Calculated properties

- Sn4Ge2SeTe5 in P3m1: SevenNet-0 (machine-learned potential) (remark: without LO-TO splitting) maximum zone-center phonon frequency (no LO-TO splitting) 162 1/cm
- PbSn2SSe2 in P-3m1, (11-20)-plane biaxial strain: -1.2%: DFT (PBEsol) (remark: without LO-TO splitting) maximum zone-center phonon frequency (no LO-TO splitting) 202 1/cm
- ZnSiN2 in R-3m: vdW-DF2 (remark: without LO-TO splitting) maximum zone-center phonon frequency (no LO-TO splitting) 657 1/cm
- wurtzite InP, +0.8% uniaxial strain parallel to [1-100]: SevenNet-l3i5 (machine-learned potential) (remark: without LO-TO splitting) maximum zone-center phonon frequency (no LO-TO splitting) 330 1/cm; vs lab value: unstrained InP (zinc blende, F-43m): highest zone-centre phonon 305 cm⁻¹ (single crystal, 300 K, Raman scattering)
- PdTe2 in P-3m1, under 6 GPa pressure: DFT (PBE) (remark: without LO-TO splitting) maximum zone-center phonon frequency (no LO-TO splitting) 190 1/cm
- TiN, +2% uniaxial strain parallel to [001]: r2SCAN+D3(BJ)-ATM (remark: without LO-TO splitting) maximum zone-center phonon frequency (no LO-TO splitting) 537 1/cm
- MgCoTe2 in P-4m2: revPBE (remark: not the ground state; doubtful; without LO-TO splitting) maximum zone-center phonon frequency (no LO-TO splitting) 262 1/cm
- Ru, (0001)-plane biaxial strain: +2.25%: EAM (force field) (remark: without LO-TO splitting) maximum zone-center phonon frequency (no LO-TO splitting) 340 1/cm
- 2H graphite (C), (0001)-plane biaxial strain: +2%: DFT-LDA (remark: without LO-TO splitting) maximum zone-center phonon frequency (no LO-TO splitting) 1468 1/cm; vs lab value: unstrained C (graphite, P63/mmc): highest zone-centre phonon 1588 cm⁻¹ (E1u infrared-active mode, infrared spectroscopy)
- AgNi3In2 in P-6m2: MACE-MPA-0 (machine-learned potential) (remark: without LO-TO splitting) maximum zone-center phonon frequency (no LO-TO splitting) 227 1/cm
- orthorhombic RuB2, (001)-plane biaxial strain: +0.8%: DFT (PBEsol) (remark: without LO-TO splitting) maximum zone-center phonon frequency (no LO-TO splitting) 804 1/cm
- GaAl5Sb6 in Pmm2: DFT (PBEsol) (remark: without LO-TO splitting) maximum zone-center phonon frequency (no LO-TO splitting) 331 1/cm